Computed values

| Compound | Space group | System | experimental value | Method | Remark | Result |
|---|---|---|---|---|---|---|
| AuSnAs | C2 | (1 0 0) facet, As termination above Sn | - | r2SCAN+rVV10 | - | displacement of surface arsenic atoms away from the middle of the slab 0.16 Å |
| Mg3Ta6O11 | P-3m1 | (0001) facet, Mg termination above 3 O | - | r²SCAN | - | work function Φ 3.09 eV |
| Mg4SnSe6 | Cc | vacancy on the Mg sublattice (VMg), Wyckoff site 4a, x = 0.15, y = 0.38, z = 0.48 | - | r2SCAN+rVV10 with HSE06 band edges | further charges may be stable | (2+/+) double donor level above the valence band 0.63 eV; (2+/+) double donor level below the conduction band 2.05 eV; (−/2−) double acceptor level above the valence band 1.44 eV; (−/2−) double acceptor level below the conduction band 1.25 eV |
| Ag2In2Te3S | C2 | vacancy on the Te sublattice (VTe), Wyckoff site 2a, x = 0, y = 0.73, z = 0 | - | r2SCAN+rVV10 with HSE06 band edges | further charges may be stable | (2+/0) transition level above the valence band 0.16 eV; (2+/0) transition level below the conduction band 0.90 eV; (0/2−) transition level above the valence band 1.01 eV; (0/2−) transition level below the conduction band 0.06 eV |
| Y6PdZn5 | Immm | (0 0 1) facet, Y2Zn2 termination above Y2PdZn | - | r²SCAN | - | surface energy γ 1.19 J/m² |
| platinum disulphide | R-3m | As-for-S substitution (AsS) | - | r2SCAN+rVV10 with HSE06 band edges | further charges may be stable | (0/−) acceptor level above the valence band 0.87 eV; (0/−) acceptor level below the conduction band 1.20 eV |
| β-Sn2P2O7 | P-1 | - | volume 15.19 Å³/atom (293 K, diffraction) | r²SCAN | - | atomic volume 15.7 A^3/atom |
| PtAgB | R-3m | (10-14) facet, B termination above Pt | - | r²SCAN | - | displacement of surface boron atoms away from the middle of the slab -0.19 Å |
| SrCaNi(PO4)2 | P-1 | (0 0 1) facet, Ni termination above O | - | r2SCAN+U | - | surface energy γ 0.62 J/m² |
| Gd2C2BrCl | Cm | - | - | r2SCAN+rVV10 | - | nearest-neighbour C–C distance 1.33 Å; closest Gd–C contact distance 2.35 Å; closest Gd–Cl contact distance 2.77 Å; closest Gd–Br contact distance 2.90 Å |
| Zn2MoO4(TeO3) | P21 | (0 0 1) facet, ZnO termination above O, from the bulk band edges | - | HSE | - | conduction band minimum below the vacuum level 3.34 eV |
| RbIn5S8 | C2/m | In-on-S antisite (InS), lattice site 4i, frac. coords [0.26, 0, 0.35] | - | r2SCAN with HSE06 band edges | further charges may be stable | (3+/+) transition level above the valence band 1.57 eV; (3+/+) transition level below the conduction band 0.76 eV; (+/−) transition level above the valence band 2.25 eV; (+/−) transition level below the conduction band 0.09 eV; (−/3−) transition level above the valence band 2.25 eV; (−/3−) transition level below the conduction band 0.08 eV |
| 2H-tungsten(IV) telluride | - | Nb-for-W substitution (NbW), growth conditions giving the lowest defect formation energy | - | r2SCAN+rVV10 with HSE06 band edges | further charges may be stable | energy of defect formation with the Fermi level at the gap centre -0.14 eV |
| Li6NBr3 | Ibca | native Br interstitial (Br_i), growth conditions giving the lowest defect formation energy | - | r2SCAN with HSE06 band edges | - | energy of defect formation with the Fermi level at the gap centre 2.69 eV |
| C4H12CaO10 | P-1 | N-for-O substitution (NO), lattice site 2i, frac. coords [0.18, 0.52, 0.41] | - | HSE | further charges may be stable | (+/−) transition level above the valence band 2.47 eV; (+/−) transition level below the conduction band 3.66 eV |
| MgNiO2 | I41/amd | (101) surface, ending in MgO over NiO | - | r2SCAN+U | - | on-site magnetic moment μ of the outermost Ni atoms 1.60 Bohr magnetons |